Simulation summary

We ran r²SCAN on monoclinic Mn5S6 [C2/m, no. 12] and found that its enthalpy of formation is -0.94 eV per atom.
When rhombohedral SrCaNb2O6 [R3, no. 146] is calculated with GGA-PBEsol (remark: the magnetic order is undecided), the net magnetization is 0.20 μ_B/atom.
We ran r2SCAN+D4 on trigonal Bi2Cu3Te3I3 [P31m, no. 157] and found that its D_calc is 6.46 g/cm^3 and its energy above the convex hull of competing phases is 99 meV/atom.
We ran r2SCAN with independent particles and HSE06's gap, where absorption reaches 1 per μm on orthorhombic LaRhO3 (gap: HSE06, wavelength: 589, thickness: 500) and found that its photon energy at which the absorption coefficient reaches 1 μm⁻¹ is 2.34 eV.
When hexagonal Hg3AsS4Cl [P6_3mc, no. 186] is calculated with HSE, the computed smallest direct gap is 2.73 eV.
When monoclinic ZrNI [P2_1/m, no. 11] is calculated with r2SCAN+D3, the volume per atom is 23.8 Å³ per atom.
We ran r2SCAN+U on orthorhombic Tl2FeVF6 [Immm, no. 71] and found that its volume per atom is 14.7 Å³ per atom.
When LiFeO2 (cubic, Fm-3m) is measured, the density is 4.368 g/cm³ (single crystal). We ran HSE on LiFeO2 [Pnnm] and found that its computed smallest direct gap is 2.65 eV and its D_calc is 4.55 g/cm^3.
When BaSrFe2O5 [C2] is calculated with HSE, the computed smallest direct gap is 4.31 eV.
When Cs2InH3 [P-3m1] is calculated with HSEsol, the net magnetization is 0.00 μ_B/atom.
We ran r²SCAN on tetragonal KIrIn4 [P4/nbm, no. 125] (spin-restricted) and found that its D_calc is 6.49 g/cm^3, its cohesive energy of the solid is 3.06 eV per atom and its density of states at the Fermi energy is 0.587 per eV per atom.
When Nb5Ir13Pd2 [P4/mmm] is calculated with r²SCAN, the D_calc is 17.71 g/cm^3, the energy above the convex hull of competing phases is 23 meV/atom, the cohesive energy of the solid is 7.27 eV per atom and the density of states at the Fermi energy is 0.38 per eV per atom.
When LaZn3P3 [R3m] is calculated with HSE, the computed smallest direct gap is 1.54 eV.
As measured, TiFe2 (P63/mmc) has a volume of 12.89 Å³/atom (diffraction). When tetragonal TiFe2 [I4/mmm, no. 139] is calculated with r²SCAN, the volume per atom is 13.2 Å³ per atom.
We ran r²SCAN on orthorhombic Ba2MoO5 [Pnma, no. 62] and found that its volume per atom is 15.3 Å³ per atom.
When Mn11ZrSi16O48 [C222] is calculated with r2SCAN+U+rVV10 (remark: the magnetic order is undecided), the largest atom-resolved magnetic moment is 4.40 μB and the saturation magnetisation μ_0M_s is 0.72 T.
We ran r²SCAN on orthorhombic KGe2N3 [Cmc2_1, no. 36] and found that its net magnetization is 0.00 μ_B/atom.
We ran HSE on tetragonal HgZnSiS4 [I-4, no. 82] and found that its computed smallest direct gap is 3.19 eV.
When CaRe3B4 [P63/m] is calculated with r²SCAN, the contribution of boron p states to the DOS at the Fermi energy is 0.066 per eV per atom of any kind.
We ran r²SCAN on trigonal RbKCrO4 [P3m1, no. 156] and found that its enthalpy of formation is -2.13 eV per atom.
When cubic CsGeCl3 is calculated with r2SCAN+rVV10, the volume per atom is 28.7 Å³ per atom.
We ran r²SCAN on trigonal Cs4Li2Sc4S9 [P3m1, no. 156] and found that its net magnetization is 0.00 μ_B/atom.
When orthorhombic LiScS2 [Pmmn, no. 59] is calculated with r2SCANh, the computed smallest direct gap is 2.54 eV, the D_calc is 2.67 g/cm^3 and the energy above the convex hull of competing phases is 29 meV/atom.
We ran r2SCAN+rVV10 on LiFeCl3 [Fddd] and found that its volume per atom is 19.4 Å³ per atom.